Simulation summary

PBEsol+D3 run on orthorhombic S2Si, uniaxial [100] strain of +1.2% finished: calculated E_gap = 2.46 eV
PBEsol run on hexagonal diamond Si (P63/mmc), +2.4% uniaxial strain along [11-20], other dimensions held (remark: doubtful: the gap is so narrow that the bands may be crossed or inverted) finished: calculated E_gap = 0.03 eV [experiment: unstrained Si (4-layer polytype, P63/mmc): band gap = 1.2 eV (optical transmission)]
r2SCAN run on A15 SiTa3 (Pm-3n) finished: calculated E_gap = 0.00 eV [experiment: band gap = 0 eV (A15, a metal, no gap)]
HSE06 run on trigonal AlBN2 (P3m1), +2.4% biaxial strain parallel to (10-10) finished: calculated E_gap = 5.13 eV